Experiment gives NbSe2 (2H, P63/mmc) a band gap of 0 eV (a metal, no gap). When 3R-niobium diselenide is calculated with TASK, the theoretical VBM–CBM gap is 0.00 eV.

When tetragonal intermetallic Ta$_{2}$Pd in No. 140 is calculated with SevenNet-l3i5 (machine-learned potential), the heat of formation is -0.09 eV per atom.

Experimentally, PtGe2 (Pnnm) has a volume of 17.39 Å³/atom (diffraction). When cubic PtGe$_{2}$ (platinum digermanide) in No. 225 is calculated with PET-OMAD-S (machine-learned potential), the volume is 18.0 Å³ per atom.

We ran PET-OMat-S (machine-learned potential) on tetragonal ordered MnAl$_{0.5}$In$_{0.5}$ in No. 123 and found that its heat of formation is 0.01 eV per atom.

In experiments on PtV (P4/mmm), the volume is 14.08 Å³/atom (diffraction). When L10 PtV is calculated with MACE-MPA-0 (machine-learned potential), the volume is 14.3 Å³ per atom.

When USbTe (P4/nmm) is measured, the ordered moment is 1.93 μB (tetragonal P4/nmm, single crystal, for U, magnetization). When tetragonal USbTe in No. 129 is calculated with AM05, the DOS within ~0.4 eV of E$_{F}$ is 2.269 states/eV per atom, the spin polarisation of the electronic states near the Fermi level is 86.17 % and the maximum site-projected spin moment is 2.342 μB.

Measurements on CaCl2 (Pnnm) find a band gap of 10.5 eV (single crystal, XPS and quantum yield). When tetragonal calcium chloride is calculated with GW (G₀W₀@LDA), the theoretical VBM–CBM gap is 8.30 eV.

We ran DFT (r2SCAN) on 1T-NbS2 in P-3m1 and found that its DOS within ~0.4 eV of E$_{F}$ is 0.520 states/eV per atom.